crystal  symmetry  system  method  result  experiment
PbSnSSe  R-3m  -3% biaxial strain in the (0001) plane  PBEsol  cell volume per atom 25.2 Å3/atom  -
PbS2  Pnnm  -  r2SCAN  cell volume per atom 28.1 Å3/atom  -
Cd2HgSe2S  Cm  -  PET-OMAD-S (machine-learned potential)  G_Hill 14.25 GPa; Hill-averaged Young's modulus 39.23 GPa; highest Γ-point phonon frequency of the simulation cell 264.9 1/cm; Poisson's ratio νH in the Hill approximation 0.377; polycrystalline longitudinal sound velocity 3.391 km/s; shear sound speed (polycrystalline) 1.508 km/s  -
MgTa2O6  Imm2  -  DD-RSH-CAM  calculated min. direct gap 5.766 eV  MgTa2O6 (P42/mnm): optical gap = 4.28 eV (at an unstated temperature, from the absorption edge in transmission, on a single crystal)
ordered Ge0.25Si0.75C  P-4m2  -  PBEsol  cell volume per atom 10.7 Å3/atom  -
BeZnCd2SeTe3  Amm2  -  HSE06  highest Γ-point phonon frequency of the simulation cell 445.2 1/cm; ΔH_mix relative to Be2Cd2SeTe3 (Amm2) and Zn2Cd2SeTe3 (Amm2) -9.511 meV/atom  -
GaPO4  C2221  -  PET-OMAD-S (machine-learned potential)  cell volume per atom 14.2 Å3/atom  volume = 13.89 Å³/atom (diffraction)
In6Si5  R-3c  -  HSE06  bulk modulus K 63 GPa  -
CaHfCu4Al2  P-6m2  -  r2SCAN  intrinsic resistivity at 300 K 22.7 micro-ohm cm  -
MoPd2Ir  Cmcm  -  SOGGA11  bulk modulus K 233 GPa  -
In5AlAs3Bi3  P3m1  -3% uniaxial strain along [11-20], other dimensions held  PBEsol  lowest ω_opt(Γ) (< 0 if imaginary) 16.01 1/cm  -
KTlH2F4  I422  -  HSE06  heat of formation -2.07 eV/atom  -
Mg2LaTaO6  R-3  -  CAM-B3LYP  calculated E_gap 9.08 eV  -
AgNi2Co3  P4/mmm  -  PBEsol+SOC  magnetic moment 1.08 μ_B/atom  -
LaCuAs  P63/mmc  -  HSE06  lowest ω_opt(Γ) (< 0 if imaginary) 94.88 1/cm  -
TiW2Nb3C3  R3  -  vdW-DF3-opt1  heat of formation -0.48 eV/atom  -